DFT results

| Crystal | Space group | Method | Result | observed |
|---|---|---|---|---|
| CoPtSi4 | P4/mmm | r2SCAN meta-GGA | interband ε2 (0.5 eV) 33; interband ε2 (0.75 eV) 43; interband ε2 (1 eV) 24; interband ε2 (1.25 eV) 14; interband ε2 (1.5 eV) 11; interband ε2 (2 eV) 7.9 | - |
| Sc₂Hf₂Zr₃ | C2/m, monoclinic | r2SCAN meta-GGA | absorption of a small sphere in water (400 to 700 nm) 14 μm²/μm³; absorption of a small sphere in water (700 to 1350 nm) 5.5 μm²/μm³ | - |
| C20H34N6NiO4 | P-1 | r2SCAN+rVV10 | distance to the next valence band of its spin 0.95 eV; distance to the valence top of the other spin 1.02 eV | - |
| Mn₂VSe₆ | C2/m, monoclinic | r2SCAN+rVV10 | plasma frequency 1.95 eV; rms Fermi velocity 3.07 ×10⁵ m/s; resistivity times mean free path 43.1 ×10⁻¹⁶ Ω m²; lowest plasma frequency 1.15 eV; highest plasma frequency 2.31 eV; resistivity times mean free path along best axis 30.4 ×10⁻¹⁶ Ω m² | - |
| Ca₅Co₂N₆ | C2/c, monoclinic | r2SCAN meta-GGA | gap slope with pressure -10.4 meV/GPa; calculated gap slope with log volume 1.00 eV; log moment slope with log volume 0.41; hydrostatic bulk modulus 96.3 GPa | - |
| Fr₂LuAgF₆ | Fm3̄m, cubic | r2SCAN meta-GGA | nearest neighbours (Lu–F) 2.13 Å; nearest neighbours (Ag–F) 2.48 Å; nearest neighbours (Fr–F) 3.27 Å | - |
| Li₃At₂Cl | Imm2, orthorhombic | r2SCAN+rVV10 | nearest neighbours (Li–Cl) 2.35 Å; nearest neighbours (Li–At) 2.82 Å | - |
| LiN₃O₄·2H₂O | C2/c, monoclinic | r2SCAN+rVV10 | mean Bader charge (Li) 0.92 e; mean Bader charge (N) 0.40 e; mean Bader charge (H) 0.62 e; mean Bader charge (O) -0.77 e | - |
| Mg2NiZn3 | R-3m | r2SCAN meta-GGA | nearest neighbours (Ni–Zn) 2.51 Å; nearest neighbours (Mg–Zn) 2.90 Å | - |
| Cd5TeSe4 | P3m1 | HSE06 hybrid DFT | calculated least direct gap 0.86 eV; calculated band gap with spin-orbit coupling 0.57 eV; calculated least direct gap with spin-orbit coupling 0.57 eV | CdSe0.8Te0.2 (alloy, P63mc): band gap 1.56 eV (film, optical absorption) |
| LiPbCrCl6 | P-31c | HSE06 hybrid DFT | sizes of the largest moments within atomic spheres (Cr) 2.77 μB | - |
| La₂Ni₃Ir | R3̄m, rhombohedral | r2SCAN meta-GGA | reflectance (450 nm) 54 %; reflectance (550 nm) 49 %; reflectance (633 nm) 54 %; reflectance (650 nm) 57 % | - |
| CaLaPd₆ | P6̄m2, hexagonal | r2SCAN meta-GGA | mean Bader charge (Ca) 1.35 e; mean Bader charge (La) 1.48 e; mean Bader charge (Pd) -0.47 e | - |
| Be(IO₃)₂ | C2/c, monoclinic | r2SCAN+rVV10 | energy of formation -0.88 eV/atom | - |
| C₄H₃BrClN₃ | P2₁/c, monoclinic | r2SCAN+rVV10 | distance to the next valence band 0.00 eV | - |
| Mg3Pd6Zn | P21/m | r2SCAN meta-GGA | resistivity times mean free path along worst axis 22.1 ×10⁻¹⁶ Ω m² | - |
| La₂CF | R3̄m, rhombohedral | r2SCAN meta-GGA | bulk modulus 80 GPa | - |
| Cs₂BeP₂Se₆ | C2/c, monoclinic | r2SCAN+rVV10 | mean Bader basin volume (Cs) 37.5 Å³; mean Bader basin volume (Be) 2.5 Å³; mean Bader basin volume (P) 14.7 Å³; mean Bader basin volume (Se) 35.2 Å³ | - |
| HfTi₂Ni₂Pd₂As₄ | Pm, monoclinic | r2SCAN meta-GGA | electrons per atom (filled shells, Hf 5d) 3.1; band centre from the Fermi level (filled shells, Hf 5d) -3.32 eV; electrons per atom (filled shells, Ti 3d) 2.9; band centre from the Fermi level (filled shells, Ti 3d) -2.27 eV; electrons per atom (filled shells, Ni 3d) 8.9; band centre from the Fermi level (filled shells, Ni 3d) -2.04 eV | - |
| Li₂EuSiO₄ | P3₁21, trigonal | r2SCAN+U | mean spins with what they induce (Eu) 7 μB | - |
| Ba3SnGe2O8 | P-3m1 | r2SCAN meta-GGA | electrons per atom (filled shells, Ba 5p) 5.9; band centre from the valence band top (filled shells, Ba 5p) -12.46 eV; electrons per atom (filled shells, Sn 5s) 1.7; band centre from the valence band top (filled shells, Sn 5s) -4.04 eV; electrons per atom (filled shells, Sn 5p) 1.0; band centre from the valence band top (filled shells, Sn 5p) -5.00 eV | - |
| Na₂CeVCl₈ | P2/m, monoclinic | r2SCAN+U+rVV10 | net moment 0.00 μB/atom | - |
| LiTlRuCl₆ | P312, trigonal | r2SCAN+rVV10 | calculated band gap 0.47 eV | - |
| SrNiAuP | P4/nmm, tetragonal | r2SCAN meta-GGA | absorption of a small sphere in water (400 to 700 nm) 28 μm²/μm³; absorption of a small sphere in water (700 to 1350 nm) 7.4 μm²/μm³ | - |